Computed values

Cd₂MgSe₃ (space group No. 4) by r2SCAN meta-GGA => calculated largest spacing between adjacent energy levels near the Fermi level 1.751 eV, calculated energy gap between occupied and unoccupied states 1.751 eV
MoCaBa₂O₆ (space group No. 87) by DFT (PBE) => calculated largest spacing between adjacent energy levels near the Fermi level 2.216 eV, calculated energy gap between occupied and unoccupied states 2.216 eV
SiGe₃S₈ (space group No. 5), neutral vacant S site (site 2 of 4), periodic cell with 24 atoms by optB86b-vdW => calculated largest spacing between adjacent energy levels near the Fermi level 1.498 eV, calculated energy gap between occupied and unoccupied states 1.498 eV
ZnCd₅S₅Se (space group No. 156) by r2SCAN meta-GGA => calculated largest spacing between adjacent energy levels near the Fermi level 1.231 eV, calculated energy gap between occupied and unoccupied states 1.231 eV
2H-GaCuO₂ by DFT (PBE) => calculated largest spacing between adjacent energy levels near the Fermi level 0.982 eV, calculated energy gap between occupied and unoccupied states 0.982 eV [experimental value: GaCuO2 (Pna21): band gap 1.47 eV (powder, diffuse reflectance absorption edge)]
Pb2SnBr2I4 (space group P3m1), neutral Pb vacancy (next to 3 Br and 3 I), 36-atom cell by HSEsol => calculated largest spacing between adjacent energy levels near the Fermi level 2.410 eV, calculated energy gap between occupied and unoccupied states 0.000 eV, net magnetic moment of the simulation cell (spin only) 1.984 μ_B, highest spin moment of any atom 0.217 μ_B
Al₂MgO₄ (space group No. 160), substitutional F impurity at the O site (site 2 of 4), 1 out of 16 by DFT (PBE) => calculated largest spacing between adjacent energy levels near the Fermi level 3.817 eV, calculated energy gap between occupied and unoccupied states 0.000 eV
Ga₂SeS (space group No. 187) by r²SCAN+D3(BJ) => calculated largest spacing between adjacent energy levels near the Fermi level 1.673 eV, calculated energy gap between occupied and unoccupied states 1.673 eV
vacancy-ordered double perovskite HfCs₂Cl₆ by HSE06 hybrid DFT => calculated largest spacing between adjacent energy levels near the Fermi level 5.594 eV, calculated energy gap between occupied and unoccupied states 5.594 eV [experimental value: optical gap 5.6 eV (powder, photoluminescence excitation maximum of the intrinsic 375 nm emission)]
SiGe (space group No. 8), substitutional B impurity at the Si site (site 4 of 5), 1 out of 15 by DFT (PBEsol) (remark: doubtful) => calculated largest spacing between adjacent energy levels near the Fermi level 0.320 eV [experimental value: Si0.5Ge0.5 (alloy, amorphous): optical gap 1.43 eV (film, hydrogenated a-Si,Ge:H, about 50 at.% Ge, magnetron sputtered, Tauc plot)]
β-Si₃N₄, substitutional Ge impurity at the Si site, 1 out of 12 by HSE06@PBE => calculated largest spacing between adjacent energy levels near the Fermi level 5.464 eV, calculated energy gap between occupied and unoccupied states 5.464 eV [experimental value: undoped Si3N4 (amorphous): band gap 5.0 eV (298 K)]
ZnMgO₂ (space group No. 8), substitutional Ga impurity at the Zn site, in-plane biaxial strain of -1.5%, (101̄0) orientation (pseudocubic {211}), 1-in-9 substitution by DFT (PBE) => calculated largest spacing between adjacent energy levels near the Fermi level 1.565 eV, calculated energy gap between occupied and unoccupied states 0.000 eV [experimental value: ZnMgO2 (alloy, P63mc): band gap 4.5 eV (film)]
AlScN₂ (space group No. 156) by DFT (PBEsol) => calculated largest spacing between adjacent energy levels near the Fermi level 2.792 eV, calculated energy gap between occupied and unoccupied states 2.792 eV
Zn₂HgCdS₄ (space group No. 160), neutral S-on-Hg antisite, periodic cell with 32 atoms by DFT (PBEsol) => calculated largest spacing between adjacent energy levels near the Fermi level 0.576 eV, calculated energy gap between occupied and unoccupied states 0.576 eV
Si₃CO₈ (space group No. 5) by PBE0@PBE => calculated largest spacing between adjacent energy levels near the Fermi level 8.659 eV, calculated energy gap between occupied and unoccupied states 8.659 eV
C (space group No. 141), substitutional B, -1% biaxial strain in the (001) plane, 1/32 doping by SCAN => calculated largest spacing between adjacent energy levels near the Fermi level 4.178 eV, calculated energy gap between occupied and unoccupied states 0.000 eV [experimental value: C (diamond, Fd-3m): band gap 5.47 eV (undoped)]
GeSi₅ (space group No. 10), substitutional Sb impurity at the Ge site, 1 out of 4 by DFT (PBE) => calculated largest spacing between adjacent energy levels near the Fermi level 0.451 eV, calculated energy gap between occupied and unoccupied states 0.000 eV
AlGa₂As₃ (space group No. 8), neutral vacant As site (next to 1 Al and 3 Ga), periodic cell with 30 atoms by DFT (PBE) => calculated largest spacing between adjacent energy levels near the Fermi level 0.544 eV, calculated energy gap between occupied and unoccupied states 0.000 eV
GaInCu₂O₄ (space group No. 164), substitutional Hg impurity at the Ga site, 1 out of 4 by RPBE => calculated largest spacing between adjacent energy levels near the Fermi level 0.459 eV, calculated energy gap between occupied and unoccupied states 0.000 eV
ZnScGaO4 (space group R3m), neutral Zn vacancy, 28-atom cell by DFT (PBEsol) => calculated largest spacing between adjacent energy levels near the Fermi level 2.534 eV, calculated energy gap between occupied and unoccupied states 0.130 eV
2H beta-GaSe, neutral Se self-interstitial, periodic cell with 32 atoms by HSE06@PBE => calculated largest spacing between adjacent energy levels near the Fermi level 1.372 eV, calculated energy gap between occupied and unoccupied states 1.372 eV [experimental value: undoped GaSe (P63/mmc): band gap 2.0 eV]
Zn₂MgO₃ (space group No. 8), substitutional La impurity at the Mg site, 1 out of 6 by DFT-LDA => calculated largest spacing between adjacent energy levels near the Fermi level 1.697 eV, calculated energy gap between occupied and unoccupied states 0.000 eV [experimental value: Zn2MgO3 (alloy, P63mc): band gap 3.99 eV (film, optical transmission)]
rosiaite (PbSb₂O₆), neutral vacant Sb site, periodic cell with 27 atoms by PBEsol0 => calculated largest spacing between adjacent energy levels near the Fermi level 1.516 eV, calculated energy gap between occupied and unoccupied states 0.000 eV [experimental value: PbSb2O6 (P-31m): optical gap 3.54 eV (taking the edge as indirect, at an unstated temperature, by diffuse reflectance, on a powder)]
tetragonal WSrO₄, substitutional Ta impurity at the W site, 1 out of 4 by r²SCAN+rVV10 => calculated largest spacing between adjacent energy levels near the Fermi level 4.456 eV, calculated energy gap between occupied and unoccupied states 0.000 eV
SnCs₂Br₃I₃ (space group No. 42), substitutional Se impurity at the Br site (site 2 of 2), 1 out of 12 by PBE0 => calculated largest spacing between adjacent energy levels near the Fermi level 2.001 eV, calculated energy gap between occupied and unoccupied states 2.001 eV, net magnetic moment of the simulation cell (spin only) 1 μ_B, highest spin moment of any atom 0.434 μ_B [experimental value: undoped SnCs2Br3I3 (cubic, Fm-3m): band gap 1.43 eV]
SnMg₂S₃ (space group No. 71) by revTPSS => calculated largest spacing between adjacent energy levels near the Fermi level 1.113 eV, calculated energy gap between occupied and unoccupied states 1.113 eV
ZrHf₃O₈ (space group No. 25), substitutional N impurity at the O site (site 3 of 6), doped with 3.12% nitrogen by HSE06 hybrid DFT => calculated largest spacing between adjacent energy levels near the Fermi level 3.656 eV, calculated energy gap between occupied and unoccupied states 1.424 eV, net magnetic moment of the simulation cell (spin only) 1 μ_B, highest spin moment of any atom 0.574 μ_B
LaLi₃PSb (space group No. 156), substitutional Mg impurity at the Li site (next to 6 Li, 3 P and 3 Sb), doped with 8.33% magnesium by DFT (PBE) => calculated largest spacing between adjacent energy levels near the Fermi level 0.270 eV, calculated energy gap between occupied and unoccupied states 0.000 eV
Ga2PAs (space group Cm), Sn substituting for Ga (site 5 of 6), 8.33% Sn by r2SCAN meta-GGA => calculated largest spacing between adjacent energy levels near the Fermi level 1.207 eV, calculated energy gap between occupied and unoccupied states 0.000 eV [experimental value: undoped Ga2PAs (alloy, F-43m): band gap 2.0 eV (300 K)]
SnTiS₄ (space group No. 82), neutral Ti-on-Sn antisite, periodic cell with 30 atoms by r2SCAN meta-GGA => calculated largest spacing between adjacent energy levels near the Fermi level 1.528 eV, calculated energy gap between occupied and unoccupied states 1.528 eV
CsCl-type KCl by HSE06 hybrid DFT => calculated largest spacing between adjacent energy levels near the Fermi level 6.394 eV, calculated energy gap between occupied and unoccupied states 6.394 eV [experimental value: KCl (rock-salt, Fm-3m): band gap 8.5 eV (approximate)]
SnGeSiN₄ (space group No. 74), substitutional Sb impurity at the Ge site, 1 out of 4 by r2SCAN meta-GGA => calculated largest spacing between adjacent energy levels near the Fermi level 2.028 eV, calculated energy gap between occupied and unoccupied states 0.000 eV